Simulation summary

MgZnCl4 (C2/m), sheet, 4 layers / HSE06@PBE / computed direct band gap: 5.979 eV
zinc silicon nitride (P3m1), (11-20)-oriented surface, d_slab = 4.6 Å / HSE06@PBE / computed direct band gap: 2.460 eV
Ga3AlN4 (P3m1), (11-20)-oriented surface, d_slab = 6.3 Å / PBE0@PBE / computed direct band gap: 4.055 eV [experiment: Ga3AlN4 (alloy, P63mc): band gap = 3.95 eV (film, 106 nm, 300 K, spectroscopic ellipsometry)]
SiGe (P3m1), (11-20)-oriented surface, H-passivated thin film, t = 7.9 Å / PBEsol0 / computed direct band gap: 2.466 eV
In3P2As (I-4m2), (100)-oriented surface, d_slab = 8.5 Å / HSE03 / computed direct band gap: 1.528 eV
indium(I) iodide (Cmcm), (100)-oriented surface, d_slab = 4.7 Å / r²SCAN / computed direct band gap: 2.381 eV
LiBiSeTe (Pmn21), (100)-oriented surface, d_slab = 8.9 Å / HSE06@PBE / computed direct band gap: 1.019 eV
potassium iodide (Fm-3m) / GGA-PBE / computed direct band gap: 3.847 eV [experiment: band gap = 6.2 eV (rocksalt)]